compound	symmetry	case	functional	mean atomic volume [Å³ per atom]	experiment
Zn4Sn3MoP16O48	P1, triclinic	-	DFT-r2SCAN	13.9	-
Zr3SnO8	P1, triclinic	no spin	DFT-r2SCAN	11.9	-
PrCu4Ga8	I4/mmm, tetragonal	-	DFT-r2SCAN	15.6	-
CaTa11Si24	C2, monoclinic	-	DFT-r2SCAN	14.7	-
PbTeO3	P4_1, tetragonal	-	r²SCAN+rVV10	16.7	PbTeO3 (C2/c): volume = 17.79 Å³/atom (diffraction)
TlPdF6	P-1, triclinic	-	r²SCAN+rVV10	13.6	-
Sc4SnTe3	I4/mmm	-	r²SCAN+rVV10	25.2	-
Ti3N2	R-3c, rhombohedral	-	DFT-PBEsol	10.9	-
ScTaGe	P4/nmm, tetragonal	-	r²SCAN+rVV10	18.8	-
Zn3V2O8	Cmce	-	DFT-HSE06	11.2	-
Nd3Pd5Sn5	C2/m, monoclinic	-	DFT-r2SCAN	21.8	-
MoCo2	Cmcm	-	DFT-r2SCAN	12.3	-